- titanium aluminide (P4/mmm): r2SCAN (remark: run without spin, though r2SCAN would give the crystal moments) energy of formation -0.45 eV/atom; vs observed: TiAl (L10 (γ), P4/mmm): formation enthalpy -75.3 kJ/mol (298 K)
- vanadium(II) chloride (C2/m): rev-vdW-DF2 (remark: not checked against measurements; open d shells are described poorly without a U) energy of formation -1.34 eV/atom; vs observed: VCl2 (hexagonal, P-3m1): formation enthalpy -461.5 kJ/mol, or -1.594 eV/atom (298 K)
- IrAl3 (P63/mmc): optB88-vdW//rev-vdW-DF2 energy of formation -0.69 eV/atom
- Nb4C3 (Pm-3m): r2SCAN+rVV10//rev-vdW-DF2 (remark: not checked against measurements; has imaginary modes) energy of formation -0.52 eV/atom
- rhodium(III) bromide (C2/m): optB88-vdW//rev-vdW-DF2 (remark: not checked against measurements; has imaginary modes) energy of formation (from solid Rh and Br₂ gas) -0.73 eV/atom
- delta-Ni2Al3 (P-3m1): RPBE//rev-vdW-DF2 energy of formation -0.60 eV/atom; vs observed: formation enthalpy -282.6 kJ/mol, or -0.5858 eV/atom (δ)
- Ta₃I₇ (tantalum iodide) (Cmce): rev-vdW-DF2 (remark: not checked against measurements) energy of formation (from solid Ta and I₂ gas) -0.74 eV/atom
- Ti₇P₄ (titanium phosphide) (C2/m): rev-vdW-DF2 (remark: not checked against measurements) energy of formation (from solid Ti and black phosphorus) -1.17 eV/atom
- Nb2P5 (Pnma): RPBE//rev-vdW-DF2 (remark: not checked against measurements) energy of formation (from solid Nb and black phosphorus) -0.58 eV/atom
- orthorhombic ditungsten carbide: rev-vdW-DF2 (remark: not checked against measurements) energy of formation -0.07 eV/atom; vs observed: W2C (hexagonal): formation enthalpy -0.0912 eV/atom (298 K)
- ruthenium(III) iodide (Pmmn): r2SCAN+rVV10//rev-vdW-DF2 (remark: not checked against measurements) energy of formation (from solid Ru and I₂ gas) -0.44 eV/atom
- dinickel boride (I4/mcm): rev-vdW-DF2 (remark: not checked against measurements) energy of formation -0.29 eV/atom; vs observed: formation enthalpy -63.8 kJ/mol (tetragonal, 298 K)
- CdCl2-type NiI2 (R-3m): r2SCAN+rVV10//rev-vdW-DF2 (remark: not checked against measurements; open d shells are described poorly without a U) energy of formation (from solid Ni and I₂ gas) -0.62 eV/atom
- zirconium dibromide (R3̄): RPBE//rev-vdW-DF2 (remark: not checked against measurements; has imaginary modes; open d shells are described poorly without a U) energy of formation (from solid Zr and Br₂ gas) -1.20 eV/atom
- pentascandium octachloride (C2/m): r2SCAN+rVV10//rev-vdW-DF2 (remark: not checked against measurements; has imaginary modes; open d shells are described poorly without a U; counts from a magnetic state of an element, which rev-vdW-DF2 finds nonmagnetic) energy of formation -2.13 eV/atom
- β1-NiZn: RPBE//rev-vdW-DF2 (remark: not checked against measurements) energy of formation -0.23 eV/atom
- molybdenum phosphide (P6̄m2): RPBE on r2SCAN geometries energy of formation -0.63 eV/atom
- tetragonal dimolybdenum nitride: RPBE//rev-vdW-DF2 (remark: not checked against measurements; has imaginary modes) energy of formation -0.15 eV/atom; vs observed: formation enthalpy -81.89 kJ/mol (powder, 298 K, combustion calorimetry)
- fluorite-type cobalt disilicide: rev-vdW-DF2 energy of formation -0.44 eV/atom; vs observed: formation enthalpy -24.6 kcal/mol (298 K)
- Nb₄N₅ (niobium nitride) (I4/m): rev-vdW-DF2 (remark: not checked against measurements) energy of formation -1.21 eV/atom
- rock-salt hafnium nitride: RPBE//rev-vdW-DF2 (remark: not checked against measurements) energy of formation -1.46 eV/atom; vs observed: formation enthalpy -88.24 kcal/mol (cubic)
- Pd2Zn (Pnma): optB88-vdW//rev-vdW-DF2 (remark: not checked against measurements; counts from a falsely ferromagnetic state of an element) energy of formation -0.46 eV/atom
- hafnium tetrachloride (P2/c): RPBE//rev-vdW-DF2 (remark: not checked against measurements; has imaginary modes) energy of formation -1.77 eV/atom; vs observed: formation enthalpy -237 kcal/mol (298 K)
- Hf3Al2 (P42/mnm): optB88-vdW//rev-vdW-DF2 energy of formation -0.32 eV/atom
- molybdenum oxytribromide (P2₁/c): rev-vdW-DF2 (remark: not checked against measurements; open d shells are described poorly without a U) energy of formation (from solid Mo and O₂ gas and Br₂ gas) -1.16 eV/atom
- tetragonal palladium oxide: RPBE//rev-vdW-DF2 (remark: not checked against measurements; counts from a falsely ferromagnetic state of an element) energy of formation -0.32 eV/atom; vs observed: formation enthalpy -112.6 kJ/mol (298 K)
- Pt3Al (P4/mbm): rev-vdW-DF2 energy of formation -0.70 eV/atom; vs observed: formation enthalpy -280 kJ/mol (quoted from the de Boer 1988 and Pretorius 1991 compilations)
- D022 tantalum trialuminide: RPBE//rev-vdW-DF2 energy of formation -0.31 eV/atom; vs observed: formation enthalpy -26.1 kcal/mol (298 K)
- Hf₅Al₃ intermetallic (P6₃/mcm): RPBE//rev-vdW-DF2 (remark: has imaginary modes) energy of formation -0.30 eV/atom
- zirconium diphosphide (Pnma): rev-vdW-DF2 (remark: not checked against measurements) energy of formation (from solid Zr and black phosphorus) -1.05 eV/atom
- niobium nitride (P6̄m2): RPBE on r2SCAN geometries energy of formation -0.95 eV/atom; vs observed: NbN (hexagonal): formation enthalpy -56.8 kcal/mol
- Zr₅Si₄ (zirconium silicide) (P4₁2₁2): r2SCAN+rVV10//rev-vdW-DF2 energy of formation -0.98 eV/atom; vs observed: formation enthalpy -195.3 kcal/mol (298 K)